DFT results

[HSE06 hybrid DFT] PuSn3 (Pm-3m, No. 221) (remark: not the ground state): volume = 25.3 Å³ per atom [observed: volume 24.81 Å³/atom (diffraction)]
[DFT (PBEsol)] PbCdSn2S4 (P2/m, No. 10): volume = 23.2 Å³ per atom
[DFT (PBEsol)] YScAu2Cd2 (P4/mmm, No. 123), (110) plane strained biaxially by +1.5%: volume = 20.7 Å³ per atom
[PET-OMat-S (machine-learned potential)] Mg2C3 (magnesium sesquicarbide) (Pnnm, No. 58), (001) plane strained biaxially by -2%: volume = 12.6 Å³ per atom